Compound & Space group & Case & Functional & Remark & Result & experiment \\
\hline
tetragonal LuCu$_{2}$InTe$_{4}$ & I-4 & - & r2SCAN & - & shear elastic modulus 14 GPa; Young's modulus 38 GPa & - \\
orthorhombic Ge$_{2}$As$_{2}$S$_{7}$ & Pna2$_{1}$ & (110) surface & r2SCAN & - & surface formation energy 0.27 J m⁻² & - \\
monoclinic RhSi$_{4}$O$_{8}$N$_{2}$Br & P2$_{1}$/m & (012) surface & r2SCAN+rVV10 & perhaps lowered by a distortion & surface formation energy 0.66 J m⁻² & - \\
zinc-blende InP & F-43m & - & r2SCANh & - & calculated energy gap 1.52 eV & band gap = 1.42 eV (Varshni fit to 0 K) \\
ZnGa2SnN4 & I-4 & temperature: 300, grain: 20 & Boltzmann equation in the hybrid HSE06 & - & average lattice thermal conductivity at 300 K from the Boltzmann transport equation (HSE06) 65.71 W/m-K; lowest directional lattice thermal conductivity at 300 K from the Boltzmann transport equation with HSE06 65.23 W/m-K; max-to-min anisotropy ratio of the phonon thermal conductivity at 300 K from HSE06 BTE calculations 1.02; mean ratio of phonon linewidth to phonon frequency at 300 K from the Boltzmann equation with HSE06 force constants 0.32 %; coherence (tunnelling) conductivity normalised to total κ$_{L}$ at 300 K (HSE06 + BTE) 0.12 %; isotropically averaged κ$_{ph}$ for 20 nm grains at 300 K at the HSE06 level 8.9 W/m-K & - \\
Cs2MgGeTe4 & C2/c & (10-1) surface & r2SCAN+rVV10 & - & surface formation energy 0.24 J m⁻² & - \\
triclinic C$_{16}$H$_{20}$B$_{2}$N$_{2}$ & P-1 & - & HSE06 & - & calculated smallest valence-to-conduction band separation at the same k-point 2.54 eV & - \\
cubic Bi$_{2}$Mn$_{2}$O$_{7}$ & Fd-3m & - & r2SCAN+U & - & ρ$_{calc}$ 8.13 g/cm3; decomposition energy (negative if stable) 60 meV per atom & - \\
trigonal LuGeSe$_{3}$ & P-31m & - & HSE06 & - & calculated smallest valence-to-conduction band separation at the same k-point 1.86 eV; calculated fundamental gap including spin–orbit effects 1.86 eV & - \\
tetragonal B$_{3}$N$_{3}$H$_{6}$ & P4$_{3}$2$_{1}$2 & - & r2SCAN+rVV10 & - & cell volume per atom 9.1 Å³/atom & volume = 10.14 Å³/atom (diffraction) \\
orthorhombic PtAg$_{2}$H$_{2}$ & Cmcm & - & r2SCAN+rVV10 & - & ρ$_{calc}$ 11.44 g/cm3; decomposition energy (negative if stable) 50 meV per atom; cohesive energy 3.41 eV per atom; electronic DOS g(E$_{F}$) 0.15 per eV per atom & - \\
rhombohedral SrAl$_{2}$Ge$_{2}$As$_{2}$ & R-3m & temperature: 300 & r2SCAN+rVV10 & - & κ$_{L}$ along c at 300 K (r2SCAN-BTE) 10.55 W/m-K & - \\
Gd3InO6 & R-3 & - & r2SCAN & - & ρ$_{calc}$ 7.53 g/cm3; decomposition energy (negative if stable) 8 meV per atom; cohesive energy 6.40 eV per atom & - \\
tetragonal Li$_{2}$HgGeTe$_{4}$ & I-42m & temperature: 600, bands: hse06, carriers: electrons, doping: 19 & derived from AMSET without the carriers' screening of phonons (r2SCAN's bands fitted to HSE06's, with spin-orbit coupling), and from the phonons' Boltzmann equation (r2SCAN) & - & peak n-type ZT at 600 K with the lattice thermal conductivity scaled from 300 K 0.7 & - \\
full-Heusler Ru$_{2}$TiAl & - & - & r2SCAN & - & shear elastic modulus 98 GPa; Young's modulus 256 GPa & - \\
Ga4SnSb3 & I-42m & (103) surface & r2SCAN & - & surface formation energy 0.62 J m⁻² & - \\
Ra2Sn & Fm-3m & temperature: 300 & r2SCAN & - & κ$_{L}$ along c at 300 K (r2SCAN-BTE) 1.93 W/m-K & - \\
cubic PH$_{4}$F & F-43m & - & r2SCAN+rVV10 & - & ρ$_{calc}$ 1.61 g/cm3; cohesive energy 2.78 eV per atom & - \\
rhombohedral SnSb$_{2}$Te$_{4}$ & R-3m & temperature: 600, bands: hse06, carriers: holes, doping: 19 & strained cells' stresses (r2SCAN+rVV10) & - & P-wave modulus (AMSET input) 63 GPa & - \\
CdSbP & P4122 & temperature: 300 & PBEsol & - & κ$_{L}$ along the c axis at 300 K from the phonon BTE with PBEsol 2.72 W/m-K & - \\
Sc3HfTe4 & P-3m1 & - & r2SCAN & - & cell volume per atom 25.0 Å³/atom & - \\
orthorhombic Nd$_{3}$AlS$_{6}$ & Cmc2$_{1}$ & - & HSEsol & 4f moments left out & total magnetic moment per atom 0.00 Bohr magnetons per atom & - \\
cubic Gd$_{2}$Te$_{2}$O$_{7}$ & Fd-3m & - & HSE06, on the structure from r2SCAN & - & optical dielectric constant ε$_{∞}$ calculated with HSE06 6.00 & - \\
cubic LiMgCuSn & F-43m & - & HSE06 & - & enthalpy of formation -0.27 eV per atom & - \\
trigonal SrC$_{3}$Br & P-3m1 & spin-orbit: if heavy & phonons alone in r2SCAN, at 300 K & - & intrinsic (phonon-limited) resistivity ρ$_{e}$-ph at T = 300 K (r²SCAN plus SOC correction, if any) 13.40 μΩ·cm; electron mean free path λ at 300 K (r2SCAN, with any SOC correction) 28.8 nm & - \\
rhombohedral Cs$_{2}$MgP$_{2}$O$_{6}$ & R-3m & - & r2SCAN+rVV10 & - & enthalpy of formation -2.49 eV per atom & - \\
KLaIn4I8 & I-4 & - & r2SCAN+rVV10 & - & ρ$_{calc}$ 5.08 g/cm3; decomposition energy (negative if stable) 40 meV per atom; cohesive energy 2.97 eV per atom & - \\
trigonal Cu$_{4}$Sn$_{11}$Te$_{13}$ & P-3m1 & - & r2SCAN & - & cell volume per atom 29.4 Å³/atom & - \\
orthorhombic RbNaMgCl$_{4}$ & Pmc2$_{1}$ & - & r2SCAN & - & total magnetic moment per atom 0.00 Bohr magnetons per atom & - \\
tetragonal TaNb$_{3}$B$_{4}$O$_{16}$ & P-4m2 & temperature: 300 & r2SCAN & - & max. principal κ$_{L}$ (300 K, BTE, r2SCAN) 39.10 W/m-K; r2SCAN-BTE orientationally averaged lattice thermal conductivity at 300 K in the isotopically pure limit 33.22 W/m-K; four-phonon contribution to the total scattering rate of heat-carrying phonons at 300 K (BTE, r2SCAN) 2.2 %; κ-weighted median phonon MFP (r2SCAN, BTE, 300 K) 148.1 nm; r2SCAN-BTE κ$_{l}$ ∥ a at 300 K 30.06 W/m-K; lattice thermal conductivity along the b axis at 300 K (BTE, r2SCAN) 30.06 W/m-K & - \\
monoclinic K$_{5}$CuO$_{4}$ & P2$_{1}$/c & temperature: 300 & Boltzmann equation in PET-MAD, on a structure that the potential relaxed and DFT didn't & - & ratio of coherences' conductivity κ$_{C}$ to total lattice thermal conductivity at 300 K (Boltzmann equation, machine-learned force field) 22.14 %; four-phonon scattering fraction for heat-carrying phonons at 300 K (BTE, MLIP) 14.7 %; Λ at κ$_{cum}$/κ$_{L}$ = 0.5 (MLP-based phonon BTE, 300 K) 8.8 nm; a-axis lattice thermal conductivity at 300 K (BTE, machine-learned potential) 1.70 W/m-K; b-axis lattice thermal conductivity at 300 K (machine-learned interatomic potential, phonon BTE) 1.15 W/m-K; lattice contribution to the c-axis thermal conductivity at 300 K from Boltzmann transport theory with a machine learning potential (MLP) 1.15 W/m-K & - \\
rhombohedral AsGaLa2O2SiZn & No. 160 & - & r2SCAN & - & total magnetic moment per atom 0.00 Bohr magnetons per atom & - \\